Task: estimate the DFT-PBEsol result for Ca4Mn4Sn3Ge (I4mm) (remark: not the ground state).
Answer: density 4.911 g/cc, mean nearest-neighbour distance 2.791 angstrom, cell parameter a 6.199 angstrom, unit-cell parameter c 14.24 angstrom and average distance from the Ca site to the atoms in its nearest-neighbour shell 3.377 angstrom

Task: estimate the r²SCAN+rVV10 result for PbSe (P63mc).
Answer: lowest optical phonon frequency at Γ (imaginary shown as negative) 17.72 cm⁻¹

Q: What does BEEF-vdW give for TiMoReS6 (Cm)?
A: The volume is 19.6 Å³/atom.

Q: What does DFT-r2SCAN give for ordered Ga0.4Al0.6N (I4/mmm) (at 4 GPa)?
A: The cell parameter a is 2.896 angstrom, the unit-cell parameter c is 20.50 angstrom, the density is 5.610 g/cc, the mean nearest-neighbour distance is 2.026 angstrom, the shortest N nearest-neighbour distance is 1.993 angstrom and the distance from N to its farthest first-shell neighbor is 2.071 angstrom.

Q: What does AM05 give for ordered Sr2Sb0.5As0.5 (P4/mmm)?
A: The volume is 35.0 Å³/atom.

Task: estimate the N12-SX result for akimotoite (MgSiO3).
Answer: calculated smallest direct gap 8.815 eV
Measurements on MgSiO3 (enstatite, Pbca) find a band gap of 8.8 eV (300 K, normal-incidence specular reflectance).

Task: estimate the DFT (LDA) result for CdI2-type TiTe2 (+1.5% [1-100] uniaxial strain).
Answer: calculated E_gap 0.00 eV
As measured, unstrained TiTe2 (P-3m1) has a band gap of 0 eV (metallic, no gap).

Task: estimate the LDA+U result for MgLa2SiO6 (R-3).
Answer: hole conductivity effective mass (directional harmonic mean) 1.755 m_0, isotropic shear modulus μ (Hill approximation) 48.96 GPa, isotropic Young's modulus in the Voigt–Reuss–Hill (VRH) scheme 135.3 GPa, stiffness matrix element C11 263.2 GPa and stiffness matrix element C12 187.0 GPa

Task: estimate the DFT-r2SCAN result for ordered LiCl0.5I0.5 (I-42d) (+3% equibiaxial strain in (001), other strain components zero).
Answer: static dielectric constant ε0 5.4

Task: estimate the MACE-MPA-0 (machine-learned potential) result for LaIr2Ga2 (I4/mmm).
Answer: stiffness matrix element C44 46.47 GPa, Voigt-Reuss-Hill Poisson ratio ν_VRH 0.310, vL (polycrystal) 3.829 km s⁻¹, polycrystalline shear wave velocity 2.008 km s⁻¹ and Debye characteristic temperature from elastic data 249.6 K

Q: What does SevenNet-l3i5 (machine-learned potential) give for NaBi2TaO6 (R3)?
A: The K0 is 62 GPa.

Task: estimate the PET-OMAD-S (machine-learned potential) result for LaRu2Ga2 (I4/mmm) (remark: doubtful: it relaxed to a cell whose proportions differ from the given one's by over 8%).
Answer: stiffness matrix element C11 115.2 GPa, stiffness matrix element C12 109.8 GPa, stiffness matrix element C13 99.33 GPa, stiffness matrix element C33 134.9 GPa and stiffness matrix element C44 -10.09 GPa

Task: estimate the HSEsol result for LiCuGa2SeS3 (P1).
Answer: K0 65 GPa

Q: What does PBEsol+SOC give for BaCoAsO6 (P312)?
A: The total magnetic moment per atom is 0.22 μB per atom.

Q: What does SevenNet-0 (machine-learned potential) give for Mg2CdZnTe4 (P-42m)?
A: The K0 is 36 GPa.

Q: What does DFT (LDA) give for Rb2Na4Ag2SO3 (Pm)?
A: The enthalpy of formation is -1.17 eV/atom.

Task: estimate the OFR2 result for ScAg4Al (F-43m) (remark: doubtful).
Answer: near-Fermi-level density of states (DOS, window half-width ≈ 0.2 eV) 0.237 states/eV per atom

Task: estimate the M05-2X result for beta-Y2Si2O7 (C2/m).
Answer: calculated smallest direct gap 9.554 eV

Q: What does HISS give for Mo2Ru2CoIrSi6 (Fmm2) (+2.4% shear strain between [010] and [001])?
A: The near-Fermi-level density of states (DOS, window half-width ≈ 0.4 eV) is 0.292 states/eV per atom, the E(ε) − E(0) is 1.397 meV/atom and the shear stress component is 1.237 GPa.

Task: estimate the DFT-HSE06 result for Fe7Mn (Im-3m).
Answer: near-Fermi-level density of states (DOS, window half-width ≈ 0.2 eV) 0.443 states/eV per atom, spin polarisation near the Fermi level -51.65 %, isotropic shear modulus μ (Hill approximation) 59.88 GPa, isotropic Young's modulus in the Voigt–Reuss–Hill (VRH) scheme 158.1 GPa, stiffness matrix element C11 190.7 GPa and stiffness matrix element C12 124.3 GPa

Task: estimate the MS-PBEl result for lonsdaleite Ge (+1.6% biaxial strain parallel to (0001)).
Answer: volume 23.8 Å³/atom
Experimentally, unstrained Ge (Fd-3m) has a volume of 22.63 Å³/atom (298 K, diffraction).

Task: estimate the DFT-PBEsol result for CuNbO3 (C2/m).
Answer: volume 13.8 Å³/atom
Experimentally, it has a volume of 13.54 Å³/atom (diffraction).

Task: estimate the DFT-r2SCAN result for Sr2MnSnO6 (I4/m) (+2.4% equibiaxial strain in (001), other strain components zero) (remark: without LO-TO splitting).
Answer: highest optical phonon frequency at Γ 735 cm⁻¹

Task: estimate the mBEEF result for InGaAlSb3 (Cm).
Answer: enthalpy of formation -0.22 eV/atom

Q: What does DFT-PBEsol give for SnPtS4 (P2/m)?
A: The near-Fermi-level density of states (DOS, window half-width ≈ 0.2 eV) is 0.110 states/eV per atom, the isotropic shear modulus μ (Hill approximation) is 24.89 GPa, the isotropic Young's modulus in the Voigt–Reuss–Hill (VRH) scheme is 68.54 GPa, the Voigt-Reuss-Hill Poisson ratio ν_VRH is 0.377, the vL (polycrystal) is 4.524 km s⁻¹ and the polycrystalline shear wave velocity is 2.010 km s⁻¹.

Q: What does EV93 give for Sr2Au2SSeF2 (P4mm)?
A: The hole conductivity effective mass (directional harmonic mean) is 0.800 m_0.

Q: What does DFT (LDA) give for Co3Si (P63/mmc) (+2% biaxial strain parallel to (10-10))?
A: The volume is 10.1 Å³/atom.

Q: What does DFT-HSE06 give for TaRh2Zn (P4/mmm)?
A: The stiffness matrix element C13 is 173.5 GPa, the stiffness matrix element C33 is 235.2 GPa, the stiffness matrix element C44 is 67.30 GPa, the Voigt-Reuss-Hill Poisson ratio ν_VRH is 0.376, the vL (polycrystal) is 4.498 km s⁻¹ and the polycrystalline shear wave velocity is 2.007 km s⁻¹.

Q: What does DFT-HSE06 give for TaO (P4/nmm) (on the lattice of VO)?
A: The near-Fermi-level density of states (DOS, window half-width ≈ 0.2 eV) is 0.279 states/eV per atom and the ⟨vF⟩ is 8.532 10⁵ m/s.

Task: estimate the DFT-HSE06 result for Na2O (Fm-3m).
Answer: calculated smallest direct gap 3.542 eV

Task: estimate the rVV10 result for TaNbPt2S6Se2 (Cm).
Answer: volume 20.4 Å³/atom

Task: estimate the DFT-PBEsol result for BeMg3Te4 (Cm) (under uniaxial strain of -1.5% in the [010] direction, other dimensions fixed).
Answer: static dielectric constant ε0 8.4